OsP4 (space group C2221)
functional: HISS+SOC
calculated band gap: 1.7 eV
expt.: OsP4 (r, CdP4 type, P21/c): band gap 0.4 eV (powder, 300 to 500 K, thermal gap, twice the resistivity activation energy, resistivity vs temperature)

Cd4Mg2SeSTe4 (space group Cm)
functional: MACE-MPA-0 (machine-learned potential)
formation energy: -0.7 eV/atom

SnPbS3 (space group C2/m)
functional: AM05
electron effective mass: 0.32 m_e

Ni4Sr3BaSi4 (space group I4mm), ε_biax = +2.25% in the (100) plane, all other strains zero
functional: HSEsol
calculated band gap: 0.0 eV

Sc3Sb2Se (space group Immm), uniaxial strain ∥ [100]: -3.6%, transverse dimensions constant
functional: DFT (PBEsol)
remark: without LO-TO splitting
highest zone-center phonon: 268 cm-1

CaMg2Sb2 (space group P-3m1), +1.5% uniaxial strain along [11-20]
functional: DFT (PBEsol)
remark: without LO-TO splitting
highest zone-center phonon: 243 cm-1

Ti2CaSe5 (space group C2)
functional: DFT (PBEsol)
density of states within about 0.4 eV of the Fermi level: 0.259 states/eV per atom

HfMn2S6 (space group P-3m1)
functional: DFT-LDA
magnetic moment: 0.7 μB/atom

wurtzite CdS, uniaxially strained by -2% along [0001]
functional: AM05
energy relative to the unstrained cell: 2.250 meV/atom
uniaxial stress, positive in tension: -1.266 GPa

Hg4CdSe3Te2 (space group Imm2), +0.8% biaxial strain parallel to (001)
functional: Stillinger-Weber (force field)
volume: 30 Å³/atom

NiAs-type MgS (space group P63/mmc)
functional: DFT-LDA
volume: 17 Å³/atom
expt.: MgS (Fm-3m): volume 17.61 Å³/atom (diffraction)

TaW (space group Pmm2)
functional: HISS
remark: doubtful: the average over energy may be far from the value at the Fermi level itself, and can even change the other way
density of states within about 0.2 eV of the Fermi level: 0.682 states/eV per atom

CdCa2S3 (space group Immm)
functional: DFT (PBEsol)
formation energy: -1.4 eV/atom

Al4BNPAs3 (space group Cm)
functional: r2SCAN meta-GGA
mean distance from the B site to its 4 nearest neighbours: 2.087 Å

MgZn3CdTe5 (space group P1)
functional: DFT (PBEsol)
electron effective mass: 0.10 m_e

In2TeSe (space group P-6m2)
functional: r2SCAN+D3(BJ)
remark: without LO-TO splitting
highest zone-center phonon: 215 cm-1

Sc2LuN (space group R-3m)
functional: MS-PBEl
calculated band gap: 0.0 eV

Ga2Se2Te (space group I41md)
functional: r2SCANh
calculated band gap: 2.7 eV

MgCa7SeSTe6 (space group Pm)
functional: DFT (PBEsol)
bulk modulus: 33 GPa

Ge5SSe3Te (space group I4mm)
functional: HSE06 hybrid DFT
calculated smallest direct gap: 0.654 eV
hole mass (harmonic mean over directions): 0.118 m_e

Mg2Zn3Te5 (space group I-4m2)
functional: r2SCAN meta-GGA
lowest optical phonon at the zone centre (negative if imaginary): 35.05 cm⁻¹
mean electronic relative permittivity: 6.544
long-wavelength refractive index (mean over directions): 2.558
birefringence (extraordinary less ordinary index): -0.037

LiGaSSe (space group I212121)
functional: r2SCANh
volume: 21 Å³/atom

Cs3KRb2Au3Cl3 (space group Cm)
functional: r2SCAN meta-GGA
density: 4.388 g/cm³
mean distance to the nearest neighbour: 3.349 Å
lattice constant a: 8.378 Å
lattice constant b: 14.51 Å
lattice constant c: 8.599 Å
β of the conventional cell: 109.0 °

K4SeTe (space group P4/mmm)
functional: DFT (PBEsol)
formation energy: -1.0 eV/atom